DFT results

tetragonal Mn3Sn (I4/mmm) / rSCAN / density of electronic states g(E) within roughly 0.2 eV on either side of the Fermi level: 0.480 states/eV per atom / Fermi-surface average of vF: 3.423 10⁵ m/s / DOS spin polarization near EF: -57.12 % / maximum local spin moment: 3.683 μB; vs measured: Mn3Sn (hexagonal, AB-stacked breathing kagome, P63/mmc): ordered moment 3 μB (for Mn, neutron diffraction)
CuAl2-type Zr2Ni, +3% biaxial strain in the (100) plane, other dimensions held / r²SCAN / density of electronic states g(E) within roughly 0.2 eV on either side of the Fermi level: 1.000 states/eV per atom / energy relative to the unstrained structure: 23.44 meV per atom / mean in-plane stress σ∥ (positive = tensile): 6.492 GPa